Calculated properties

## Sc2MnCo2Sn (space group P-3m1)
r2SCAN results
mean atomic volume: 16.1 Å³ per atom

## Ag2NbAsO6 (space group P-1)
SevenNet-l3i5 (machine-learned potential) results
mean atomic volume: 15.3 Å³ per atom

## AlTaW4 (space group Cmmm)
PBEsol results
mean atomic volume: 15.9 Å³ per atom

## Cd3PbSe4 (space group Pm-3m)
HSE06 results
mean atomic volume: 24.6 Å³ per atom

## Y3Lu5O4 (space group C2)
r2SCAN results
mean atomic volume: 18.9 Å³ per atom

## Ta2Si3C4Ge (space group I-4m2), -1.5% (110) biaxial strain
PET-OMat-S (machine-learned potential) results
mean atomic volume: 13.7 Å³ per atom

## hexagonal La2O3 (space group P-3m1), +1.6% biaxial strain in the (10-10) plane
PBEsol results
mean atomic volume: 16.2 Å³ per atom
measured: unstrained La2O3 (Ia-3): volume 18.62 Å³/atom (diffraction)

## Hf3TaS6Te2 (space group C2/m)
optB88-vdW results
mean atomic volume: 24.1 Å³ per atom

## TiMoGe2Si2 (space group Amm2), under uniaxial strain of -2% in the [001] direction
r2SCAN results
mean atomic volume: 14.4 Å³ per atom

## CdGa4Sb4Se (space group R3m)
r2SCAN results
mean atomic volume: 28.9 Å³ per atom

## wolframite-type MgWO4, +2% (001) biaxial strain
r2SCAN results
mean atomic volume: 11.2 Å³ per atom
measured: unstrained MgWO4 (P2/c): volume 11.00 Å³/atom (diffraction)

## VNb2CN2 (space group I4/mmm)
r2SCAN-L results
mean atomic volume: 10.5 Å³ per atom

## HfTaNbC3 (space group Imm2), under uniaxial strain of -0.5% in the [100] direction
r2SCAN results
mean atomic volume: 11.5 Å³ per atom

## rock-salt SnSe (space group Fm-3m)
optB88-vdW results
mean atomic volume: 28.6 Å³ per atom
measured: volume 27.27 Å³/atom (diffraction)

## alpha-GeTe (space group R3m), under uniaxial strain of +1% in the [1-100] direction
WC results
mean atomic volume: 26.3 Å³ per atom
measured: unstrained GeTe (Fm-3m): volume 27.27 Å³/atom (diffraction)

## Mo2Sn2PtS10 (space group P-3m1)
r2SCAN+rVV10 results
mean atomic volume: 20.1 Å³ per atom